Simulation summary

* B2 AlRu(100) (space group #221): PBEsol specific surface energy 2.93 J m⁻²
* tungsten technetium zinc silicide (W₇Tc₅Zn₂Si₂₂) (space group #65): r²SCAN volumetric mass density 8.81 g/cm³, energy above the lowest-energy combination of other phases 19 meV per atom, cohesion energy 5.73 eV atom⁻¹, electronic DOS g(E_F) 0.13 per eV per atom
* rubidium hafnium tantalum nitride (Rb₂Hf₅TaN₉) (space group #8): r²SCAN bulk elastic modulus 118 GPa
* Y-Sc-Mg-Sn compound YScMg₇Sn (space group #123): r²SCAN shear modulus μ 21 GPa, Young's modulus 55 GPa
* Co₅Fe₃V₃Ta₅Li₃Si₈(11-20) (space group #160), treated as non-magnetic: r²SCAN specific surface energy 2.77 J m⁻²
* Co-Ir-Pd compound CoIr₂Pd (space group #160), (0001) surface plane, slab: large: r²SCAN r2SCAN E_ad(H₂O) -0.53 eV
* potassium technetium nitride (KTcN₂) (space group #64): r2SCAN+rVV10 volumetric mass density 3.85 g/cm³, cohesion energy 4.62 eV atom⁻¹, electronic DOS g(E_F) 0.125 per eV per atom
* Al₄CuNiNa₂Si₂ (space group #139): r²SCAN magnetic moment per atom 0.00 μ_B/atom
* La4Si4O13 (space group Pc): r²SCAN shear modulus μ 48 GPa, Young's modulus 123 GPa
* Rh₄In₃Li₂NaF₂₄ (space group #148): r²SCAN mean atomic volume 12.6 A^3/atom
* hafnium cobalt germanide (HfCoGe) (space group #62): r²SCAN bulk elastic modulus 164 GPa
* gadolinium tin tantalum oxide (GdSnTaO₆) (space group #14): r²SCAN magnetic moment per atom 0.00 μ_B/atom
* wurtzite MgTe: HSE06 calculated smallest valence-to-conduction band separation at the same k-point 3.30 eV, calculated SOC-corrected band gap 3.02 eV, volumetric mass density 3.73 g/cm³, energy above the lowest-energy combination of other phases -506 meV per atom; vs expt.: band gap 3.49 eV (β, wurtzite, direct), density 3.86 g/cm³ (wurtzite, calculated density)
* (CO2)2(SO3) (space group P21), (110) surface: r2SCAN+rVV10 specific surface energy 0.13 J m⁻²
* lead bromide (PbBr₂) (space group #29), (111) surface plane: r2SCAN+rVV10 specific surface energy 0.26 J m⁻²
* mercury platinum telluride (HgPt₄Te₃) (space group #6): r2SCAN-L ΔH_f -0.21 eV atom⁻¹
* Ni-Ir-Sn compound NiIr₂Sn₆ (space group #71), slab: large: RPBE hydrogen adsorption energy calculated with the RPBE functional -0.10 eV, oxygen adsorption energy calculated with the RPBE functional 1.07 eV, RPBE adsorption energy of H relative to that of O -1.17 eV
* nickel zinc silicide (Ni₃Zn₂Si) (space group #123): r²SCAN volumetric mass density 8.16 g/cm³, energy above the lowest-energy combination of other phases 32 meV per atom, cohesion energy 3.94 eV atom⁻¹, electronic DOS g(E_F) 0.42 per eV per atom
* potassium strontium bromide (K₂SrBr₄) (space group #55), (110) surface plane: r²SCAN specific surface energy 0.20 J m⁻²
* Tc-Be compound TcBe₃ (space group #194), (11-20) surface plane: r²SCAN specific surface energy 2.21 J m⁻²
* Li5Ba6Cu5CdGe4Si2S24 (space group P1): r²SCAN energy above the lowest-energy combination of other phases 26 meV per atom
* HfV3C (space group Pnma): r²SCAN mean atomic volume 12.8 A^3/atom
* ordered Hf₀.₈Zr₀.₂N (space group #87): r²SCAN shear modulus μ 162 GPa, Young's modulus 407 GPa
* copper magnesium manganese oxide (CuMg₃₀MnO₃₂) (space group #123): r2SCAN+U mean atomic volume 9.3 A^3/atom
* cubic TiS₂: r2SCAN+rVV10 mean atomic volume 19.3 A^3/atom; vs expt.: TiS2 (C2/m): volume 39.12 Å³/atom (diffraction)
* CsLiO (space group P21/c), (100) surface: band alignment in G0W0 (on r2SCAN's bands) G₀W₀ ionization energy (IE) of the lowest-energy facet 3.22 eV, electron affinity from one-shot GW -1.40 eV
* SeO₂ (space group #33): r2SCAN+rVV10 mean atomic volume 15.2 A^3/atom; vs expt.: SeO2 (P42/mbc): volume 14.65 Å³/atom (173 K, diffraction)
* GeMo₃₁O₄₇N (space group #1): r2SCAN+U ΔH_f -1.87 eV atom⁻¹
* iron titanium oxide (FeTi₁₅O₃₂) (space group #119): r2SCAN+U bulk elastic modulus 190 GPa
* ordered Mg₀.₈Zn₀.₂O (space group #63): HSE06 calculated smallest valence-to-conduction band separation at the same k-point 4.67 eV
* Ti2RuIr2Ge2 (space group I-42d): r²SCAN volumetric mass density 11.25 g/cm³, energy above the lowest-energy combination of other phases 20 meV per atom, cohesion energy 6.18 eV atom⁻¹
* Nb12InPbSi4C6 (space group P-6): r2SCAN, quasi-harmonic to first order direction-averaged linear expansion coefficient α_L(300 K) computed with the r2SCAN functional 6.6 ×10⁻⁶ K⁻¹, r²SCAN mean coefficient of linear thermal expansion (CLTE) between 300 and 1000 K 7.5 ×10⁻⁶ K⁻¹, thermodynamic Gruneisen parameter γ_th at room temperature from the r2SCAN meta-GGA 1.57, α_V B_T (300 K, r²SCAN) 3.70 MPa/K